Simulation summary

lanthanum scandium indium oxide (LaScIn2O6) (space group R-3, rhombohedral) (-1.6% uniaxial strain along [11-20]) was studied in GGA-PBEsol, where its energy relative to the unstrained cell equals 2.060 meV/atom and its uniaxial stress, positive in tension equals -2.726 GPa. RbKBr2 (space group Fm-3m) was studied in DD-RSH-CAM, where its theoretical smallest direct gap equals 7.289 eV. Within WC, scandium molybdenum tin nitride (ScMoSnN) (space group P6_3mc, hexagonal) is found to have a density of states within about 0.2 eV of the Fermi level of 0.322 states/eV per atom. Within HISS, MnPd2In (space group Fm-3m) (remark: without LO-TO splitting) is found to have a highest zone-center phonon of 186 cm-1. Within GGA-PBEsol, zirconium molybdenum silicide (Zr2MoSi6) (space group C222, orthorhombic) is found to have a volume of 15.1 Å³/atom. Mg3Zn4O7 (space group R3m) was studied in rigid-ion Morse (force field), where its volume equals 11.8 Å³/atom. Within GGA-PBEsol, ordered Ba0.25Ca0.75Se (space group Cmmm, orthorhombic) is found to have a hole mass (harmonic mean over directions) of 0.413 m_e, a shear modulus (Hill average) of 29.80 GPa, a Young's modulus (Hill average) of 74.15 GPa, a Poisson's ratio (Hill average) of 0.244 and a longitudinal speed of sound in a polycrystal of 4.532 km/s. Within LDA+SOC, sodium thorium phosphide (Na2ThP2) (space group P-3m1, trigonal) (+1.5% uniaxial strain along [0001]) is found to have a volume of 23.5 Å³/atom. Within r²SCAN, barium iridium fluoride (BaIrF6) (space group R-3m, rhombohedral) (-0.75% biaxial strain in the (11-20) plane) (remark: doubtful: the cells may be in different spin or electronic states, so their differences needn't come from the stated change) is found to have a strain normal to the (11-20) plane of 1.152 %. Within r²SCAN, Ba4Si3O10 (space group I4/mmm, tetragonal) is found to have a density of 6.383 g/cm³, a mean distance to the nearest neighbour of 2.046 Å, a lattice constant a of 3.830 Å, a lattice constant c of 28.14 Å and a mean distance from the Si site to its 6 nearest neighbours of 1.887 Å. Within vdW-DF2, BaSrNBr (space group R3m, rhombohedral) is found to have an electron effective mass of 0.27 m_e. strontium lead telluride (Sr4PbTe5) (space group I4/mmm, tetragonal) was studied in GGA-PBEsol, where its volume equals 35.6 Å³/atom. Within GGA-PBEsol, NaBiO2 (space group C2/c) (remark: doubtful) is found to have a lattice constant a of 7.233 Å, a lattice constant b of 7.114 Å and a mean distance to the nearest neighbour of 2.201 Å. Measurements on it find a = 7.392, b = 7.255, c = 5.882 Å (diffraction, on the paper's own axes). palladium tin sulfide (PdSnS2) (space group R-3m, rhombohedral) was studied in WC (remark: without LO-TO splitting), where its highest zone-center phonon equals 229 cm-1. Within HSE, Sc2SbBi (space group P6_3/mmc, hexagonal) (+0.5% biaxial strain in the (0001) plane) (remark: without LO-TO splitting) is found to have a highest zone-center phonon of 259 cm-1. Within HSE, Cu3AsS4 (space group Pmn2_1, orthorhombic) (+0.5% biaxial strain in the (100) plane) (remark: doubtful: the result may owe much to the strain of another method's geometry) is found to have a theoretical band gap of 0.96 eV. Experimentally, unstrained Cu3AsS4 (Pmn21) has a band gap of 1.24 eV. Within r2SCAN+SOC, intermetallic ScPtNiGa (space group P-6m2, hexagonal) is found to have a volume of 15.7 Å³/atom. Eu2O2Se (space group P-3m1, trigonal) (-3% uniaxial strain along [11-20], other dimensions held) was studied in r²SCAN, where its magnetic moment equals 2.40 μB/atom. zinc-blende ZnSe (space group F-43m, cubic) (+1.5% uniaxial strain along [001]) was studied in PET-OMat-S (machine-learned potential), where its volume equals 23.7 Å³/atom. In the lab, unstrained ZnSe (F-43m) shows a volume of 22.76 Å³/atom (diffraction). rubidium silver iodide (Rb3AgI2) (space group Immm, orthorhombic) was studied in GGA-PBEsol, where its hole mass (harmonic mean over directions) equals 1.741 m_e, its shear modulus (Hill average) equals 4.66 GPa, its Young's modulus (Hill average) equals 12.07 GPa, its Poisson's ratio (Hill average) equals 0.294 and its longitudinal speed of sound in a polycrystal equals 2.113 km/s. ordered Cd0.875Hg0.125Se (space group P3m1, trigonal) (on the lattice of Cd7HgS8) was studied in HSE, where its theoretical band gap equals 1.39 eV. Within PET-OMat-S (machine-learned potential), Cu3N (space group Pm-3m) (+2.25% biaxial strain in the (001) plane, other dimensions held) (remark: without LO-TO splitting) is found to have a highest zone-center phonon of 640 cm-1. When Cu3N (cubic anti-ReO3, Pm-3m) is measured, the highest zone-centre phonon is 629.1 cm⁻¹ (film, FTIR reflectivity and transmissivity). CdB (space group R-3m) (on the lattice of MgB) was studied in GGA-PBEsol, where its resistivity at 300 K equals 6.5 μΩ cm. InGeTe2 (space group R-3m, rhombohedral) was studied in GGA-PBEsol (remark: without LO-TO splitting), where its highest zone-center phonon equals 147 cm-1. Within BEEF-vdW, Zr3SSe3Te2 (space group P3m1) is found to have a density of states within about 0.2 eV of the Fermi level of 0.260 states/eV per atom. ordered GaP0.25Sb0.75 (space group P-4m2, tetragonal) was studied in r²SCAN, where its lowest optical phonon at the zone centre (negative if imaginary) equals 53.06 cm⁻¹, its mean lattice thermal conductivity at 300 K equals 19.42 W/(m K), its lattice thermal conductivity across the c axis at 300 K equals 21.18 W/(m K), its lattice thermal conductivity along the c axis at 300 K equals 15.91 W/(m K) and its mean lattice thermal conductivity at 300 K with a single isotope of each element equals 19.84 W/(m K). intermetallic LaPd4Cu (space group Cmmm, orthorhombic) was studied in r²SCAN, where its density of states within about 0.2 eV of the Fermi level equals 0.422 states/eV per atom, its Drude plasma energy (mean over directions) equals 3.729 eV and its resistivity times mean free path, ρλ (mean over directions) equals 18.60 10⁻¹⁶ Ω m². ordered Ga0.75Al0.25P0.5As0.5 (space group Fmm2, orthorhombic) (+5.4% shear strain between [010] and [001]) was studied in GGA-PBEsol (remark: doubtful), where its static dielectric constant equals 13.3. ordered Cs0.5Rb0.5InCl3 (space group Cm, monoclinic) was studied in GGA-PBEsol, where its density equals 3.018 g/cm³, its mean distance to the nearest neighbour equals 2.621 Å, its lattice constant b equals 8.791 Å, its lattice constant c equals 5.951 Å, its β of the conventional cell equals 112.7 ° and its mean distance from the Cl site to its first shell of neighbours equals 2.436 Å. ordered Hg0.5Cd0.5Se0.75Te0.25 (space group Pm, monoclinic) was studied in SevenNet-l3i5 (machine-learned potential), where its lowest optical phonon at the zone centre (negative if imaginary) equals 19.55 cm⁻¹. In3Al3NP5 (space group P3m1, trigonal) (+1.5% uniaxial strain along [1-100], other dimensions held) was studied in CHGNet 0.3.0 (machine-learned potential), where its lowest optical phonon at the zone centre (negative if imaginary) equals 17.69 cm⁻¹. zircon-type HfSiO4 (at 10 GPa) was studied in GGA-PBEsol (remark: without LO-TO splitting), where its highest zone-center phonon equals 1072 cm-1. In the lab, HfSiO4 (I41/amd) at ambient pressure shows a highest zone-centre phonon of 1018 cm⁻¹ (Raman spectroscopy).